First-principles data

Sn2CSi2 (R3m); SevenNet-0 (machine-learned potential); G_VRH 14.97 GPa; E_VRH 41.31 GPa; elastic stiffness constant C11 66.07 GPa; elastic stiffness constant C12 47.32 GPa; elastic stiffness constant C13 49.02 GPa; elastic stiffness constant C33 106.0 GPa
GaInSe₂ (#164); PET-OMat-S+D3(BJ) (machine-learned potential); G_VRH 15.61 GPa; E_VRH 39.83 GPa; elastic stiffness constant C11 71.98 GPa; elastic stiffness constant C12 24.21 GPa; elastic stiffness constant C13 11.73 GPa; elastic stiffness constant C33 41.26 GPa
MgO₂Zn (#26); DFT (PBEsol); G_VRH 42.69 GPa; E_VRH 115.7 GPa; VRH Poisson's ratio 0.355; longitudinal acoustic velocity (polycrystalline average) 6.673 km/s; isotropic aggregate V_S 3.165 km/s
half-Heusler NiSbSc; MACE-MPA-0 (machine-learned potential); G_VRH 66.50 GPa; E_VRH 168.3 GPa; elastic stiffness constant C11 208.5 GPa; elastic stiffness constant C12 75.07 GPa; elastic stiffness constant C44 66.37 GPa; VRH Poisson's ratio 0.265
CSi₅Sn₂ (#35); PET-OMAD-S (machine-learned potential); G_VRH 43.84 GPa; E_VRH 112.7 GPa; VRH Poisson's ratio 0.285; Vickers hardness H_V from an empirical formula 6.619 GPa; longitudinal acoustic velocity (polycrystalline average) 6.030 km/s; isotropic aggregate V_S 3.307 km/s
As₃Ga₄Sb (#215); DFT (PBEsol); G_VRH 37.90 GPa; E_VRH 94.64 GPa; elastic stiffness constant C11 98.36 GPa; elastic stiffness constant C12 44.98 GPa; elastic stiffness constant C44 47.93 GPa; Vickers hardness H_V from an empirical formula 5.722 GPa
NiRuSi₂ (#4); MACE-MPA-0 (machine-learned potential); G_VRH 85.28 GPa; E_VRH 223.9 GPa; VRH Poisson's ratio 0.313; longitudinal acoustic velocity (polycrystalline average) 6.517 km/s; isotropic aggregate V_S 3.403 km/s; Debye temperature from elastic wave velocities 492.8 K
GeMoSi₃W (#38); PET-OMat-S (machine-learned potential); G_VRH 147.5 GPa; E_VRH 353.7 GPa
Cu₃In₂Ni₃Sb₂ (#25); PET-OMat-S (machine-learned potential); G_VRH 31.48 GPa; E_VRH 85.51 GPa; VRH Poisson's ratio 0.358; longitudinal acoustic velocity (polycrystalline average) 4.121 km/s; isotropic aggregate V_S 1.937 km/s; Debye temperature from elastic wave velocities 254.3 K
NbTaW₂ (#123); SevenNet-0 (machine-learned potential); G_VRH 44.50 GPa; E_VRH 126.1 GPa; elastic stiffness constant C11 310.8 GPa; elastic stiffness constant C12 219.7 GPa; elastic stiffness constant C13 224.3 GPa; elastic stiffness constant C33 307.6 GPa
rock-salt BaSe (Fm-3m); DFT (r2SCAN); G_VRH 23.16 GPa; E_VRH 57.85 GPa; elastic stiffness constant C11 88.47 GPa; elastic stiffness constant C12 13.32 GPa; elastic stiffness constant C44 16.58 GPa
ZrC (zirconium monocarbide) (#225), in the TaC lattice; PET-MAD-S 1.6 (machine-learned potential); G_VRH 217.9 GPa; E_VRH 548.9 GPa; elastic stiffness constant C11 825.5 GPa; elastic stiffness constant C12 158.3 GPa; elastic stiffness constant C44 162.7 GPa; vs observed: unstrained ZrC (Fm-3m): shear modulus = 162 GPa, C11 = 470 GPa (roughly, at room temperature, from phonon dispersion curves), C12 = 100 GPa (roughly, at room temperature, from phonon dispersion curves), C44 = 160 GPa (roughly, at room temperature, from phonon dispersion curves); unstrained ZrC (cubic, Fm-3m): Young's modulus = 407 GPa (polycrystal, 293 K)